According to PET-MAD-S 1.6 (machine-learned potential), tetragonal FrLiHgSe2 [I-4m2] has a V/N of 30.3 Å3/atom.

At the r²SCAN level, orthorhombic NbPtAu [Cmcm] shows a V/N of 16.5 Å3/atom.

At the PBEsol level, monoclinic ordered Hf0.5Ti1.5Ni2GaBi [C2] shows a V/N of 16.8 Å3/atom.

According to PET-OMat-S (machine-learned potential), hexagonal Mn3Co [P6_3/mmc] has a V/N of 10.6 Å3/atom.

At the PET-MAD-S 1.6 (machine-learned potential) level, monoclinic Mg3SnSTeSe2 [Cm] shows a V/N of 23.2 Å3/atom.

At the PBEsol level, orthorhombic HfRhZn2 [Cmm2] shows a V/N of 15.4 Å3/atom.

At the r²SCAN level, WTiSiGe3 [C2] shows a V/N of 15.1 Å3/atom.

At the SevenNet-0 (machine-learned potential) level, tetragonal ordered CaY2Al0.5Ga0.5O [I4/mmm] shows a V/N of 21.2 Å3/atom.

According to r²SCAN, tetragonal CaAl2Te4 [I422] has a V/N of 32.1 Å3/atom.

At the PBEsol level, K2RbAuBr2 [Imm2] shows a V/N of 37.2 Å3/atom.

At the PBEsol level, orthorhombic ordered Hg0.5Zn0.5S0.5Se0.5 [P222_1] shows a V/N of 23.7 Å3/atom.

According to SG4, orthorhombic HfTiCrSi2 [Cmmm] has a V/N of 14.8 Å3/atom.

At the SevenNet-l3i5 (machine-learned potential) level, orthorhombic Ni2AlGe3 [C222_1] shows a V/N of 14.9 Å3/atom.

At the HSE06 level, orthorhombic ordered Zr0.75Ti0.25O2 [Cmmm] shows a V/N of 12.1 Å3/atom.

According to r²SCAN, ScBi2O4I [P4/mmm] has a V/N of 17.6 Å3/atom.

At the rev-vdW-DF2 level, Pt2SeS3 [P-3m1] shows a V/N of 18.9 Å3/atom.

According to HSE06, rhombohedral MgTi3O6 [R-3] has a V/N of 10.7 Å3/atom.

According to HSE06, Ba8Au2P2TeSeS2 [Pm] has a V/N of 36.7 Å3/atom.

According to PBEsol, monoclinic ordered MgHf0.5Ti0.5N2 [P2/m] has a V/N of 10.4 Å3/atom.

According to PBEsol, Sc4C2SbTe [P-6m2] has a V/N of 17.5 Å3/atom.

According to r2SCANh+SOC, rhombohedral ScInSe2 [R-3m] has a V/N of 25.5 Å3/atom.

At the MACE-MPA-0 (machine-learned potential) level, Zr8N2O3 [C2/m] shows a V/N of 15.0 Å3/atom.

According to r2SCAN+rVV10, monoclinic ordered GeS0.25Se0.75 [P2_1/m] has a V/N of 23.1 Å3/atom.

According to MACE-MPA-0+D3(BJ) (machine-learned potential), Sr3ZnTaNbO9 [P3m1] has a V/N of 13.2 Å3/atom.

At the r2SCAN+SOC level, orthorhombic LaZn2GaGe [Imm2] shows a V/N of 19.6 Å3/atom.

At the HSE06 level, Na2ZnSnSSe3 [Cm] shows a V/N of 25.5 Å3/atom.

In experiments on LuVO4 (I41/amd), the volume is 12.80 Å³/atom (298 K, diffraction). At the PBEsol level, zircon-type LuVO4 shows a V/N of 12.6 Å3/atom.

At the PET-OMat-S (machine-learned potential) level, tetragonal TaW4Ir5 [P4/mmm] shows a V/N of 15.4 Å3/atom.

According to PET-OMat-S (machine-learned potential), Cu2CoRhAl7 [C2] has a V/N of 14.1 Å3/atom.

At the PET-OMat-S (machine-learned potential) level, trigonal Y3PTe2 [P-3m1] shows a V/N of 27.0 Å3/atom.

According to r2SCAN+rVV10, rhombohedral MgMn2F6 [R-3] has a V/N of 14.3 Å3/atom.

According to r²SCAN, SnSc2Te4 [F222] has a V/N of 31.3 Å3/atom.